K3Lu(PO4)2 (P-3): theory against experiment

### Volume
| source | value | notes |
|---|---|---|
| r²SCAN0 | 14.52 Å³/atom | calculated |
| r2SCAN | 14.65 Å³/atom | calculated |
| lab | 14.68 Å³/atom | diffraction |